DFT results

According to DD-RSH-CAM, lithium triniobate (LiNb₃O₈) (space group Cm) has a theoretical direct band gap of 5.074 eV. As measured, LiNb3O8 (P21/c) has a band gap of 3.71 eV (powder, diffuse reflectance).

At the DFT (LDA) level, M'-LuTaO4 (space group P2/c) shows a theoretical direct band gap of 4.271 eV.

At the r2SCAN0+SOC level, Sr2ZrO4 (space group Pbam) shows a theoretical direct band gap of 6.161 eV.

According to DFT-HSE06, In₂Ba₃O₆ (space group I4/mmm) (uniaxially strained by +1% along [110]) has a theoretical direct band gap of 2.780 eV.

According to r2SCAN0, BeHg2STe2 (space group P63mc) has a theoretical direct band gap of 0.702 eV.

At the HSE06+D3(BJ) level, Sn₄GeS₄Se₆ (space group P3m1) shows a theoretical direct band gap of 1.158 eV.

At the TPSS level, chalcopyrite-type CuPN₂ shows a theoretical direct band gap of 2.122 eV.

At the HSE06+D3(BJ) level, InSb₃Se₂Te₄ (space group R3m) shows a theoretical direct band gap of 0.445 eV.

According to DFT-HSE06, Lu₂BaO₄ (space group Cmcm) has a theoretical direct band gap of 4.465 eV.

According to DFT-HSE06, PtPd₂Cs₂Se₄ (space group Fmmm) ((010) biaxial strain, ε∥ = +1.5%, ε⊥ = 0) has a theoretical direct band gap of 2.138 eV.

At the M05-2X level, stannite CZGeS (space group I4̄2m) (under biaxial strain of -0.5% in the (001) plane) shows a theoretical direct band gap of 4.492 eV. As measured, unstrained Cu2ZnGeS4 (stannite, I-42m) has a band gap of 2.25 eV (300 K, direct).

According to DFT-r2SCAN, rubidium zinc chloride (Rb₂ZnCl₄) (space group I4/mmm) has a theoretical direct band gap of 4.263 eV.

At the DFT-HSE06 level, Bi₂CaO₆ (space group P3̄1m) shows a theoretical direct band gap of 3.020 eV.

At the DFT-HSE06 level, spinel sodium wolframate shows a theoretical direct band gap of 6.745 eV.

According to WC, CdKRbTe₂ (space group I4̄m2) has a theoretical direct band gap of 0.490 eV.

At the HSEsol level, PS₂ (space group C2/m) shows a theoretical direct band gap of 2.050 eV.

At the evGW0@PBEsol level, CaGeTe₂ (space group Pm) shows a theoretical direct band gap of 1.321 eV.

According to DFT-HSE06, Ti₃Pb₂O₈ (space group C2/m) (under biaxial strain of +1.5% in the (010) plane) has a theoretical direct band gap of 3.161 eV.

At the DD-r2SCANH level, Al₅GaPAs₅ (space group P3m1) shows a theoretical direct band gap of 2.376 eV.

At the DFT-HSE06 level, BeMgGe₂Sb₄ (space group I4̄) shows a theoretical direct band gap of 0.832 eV and a hole effective mass mh* harmonically averaged over directions of 0.149 m_e.

According to DFT-PBEsol, Ga₂CaP₂O₇ (space group R32) (in the CaGa₂As₂O₇ lattice) has a theoretical direct band gap of 3.096 eV.

At the rVV10 level, gallium monobromide (GaBr) (space group C2/m) (remark: doubtful: the gap is so narrow that the bands may be crossed or inverted) shows a theoretical direct band gap of 0.292 eV.

At the DD-RSH-CAM+SOC level, SnGaAgO₄ (space group I4̄) (in the AgScSnO₄ lattice) shows a theoretical direct band gap of 4.251 eV.

At the PBEsol+D3(BJ) level, bismuth oxyselenide (Bi₂O₂Se) (space group Immm) shows a theoretical direct band gap of 1.236 eV.